DFT results

Formula & Space group & System & experiment & Functional & Remark & Result \\
\hline
monoclinic Cd15Zn16InPTe31 & Cm & - & - & HSEsol & - & formation energy from the elements -0.54 eV atom⁻¹ \\
LaAcO2S & P3m1 & - & - & r²SCAN+rVV10 & - & volume 20.8 A^3/atom \\
hexagonal ordered In0.5Ga0.5Se & P63mc & - & - & r²SCAN+rVV10 & - & K_0 29 GPa \\
triclinic ordered AgCuMg0.5Cd0.5SiTe4 & P1 & - & - & hybrid DFT (HSE06) & - & calculated direct band gap 1.71 eV \\
monoclinic PtRh2S4 & C2/m & - & - & r²SCAN+rVV10 & - & formation energy from the elements -0.50 eV atom⁻¹ \\
orthorhombic Ni2CuP2 (010) & Cmcm & slab: large & - & learned potential, on a structure that it relaxed and DFT didn't & - & MLIP adsorption energy of H (MLIP-relaxed structure, no DFT relaxation) -0.41 eV; MLIP adsorption energy of S (MLIP-relaxed structure, no DFT relaxation) -0.33 eV; ΔΔE_ads(H − S) with both relaxation and energies from a machine-learning interatomic potential and no DFT relaxation -0.08 eV \\
SrHfGeO5 & C2/c & (100) surface, against: GaN & - & band alignment (HSE06, as a correction to r²SCAN) & - & barrier height for electron injection from GaN (HSE06) 1.15 eV; E_v(GaN) − E_v at the HSE06 level 1.12 eV; HSE06 min(CBO, VBO) vs. GaN 1.12 eV \\
columbite-type SnO2 & - & - & SnO2 (Pbcn): band gap = 3.74 eV (film, optical transmission) & G0W0 with the Wannier-Mott model (from r²SCAN) & with the binding by the Wannier-Mott model & calculated optical energy gap from BSE on top of G0W0 3.55 eV; lowest direct exciton energy (G0W0+BSE) 3.55 eV \\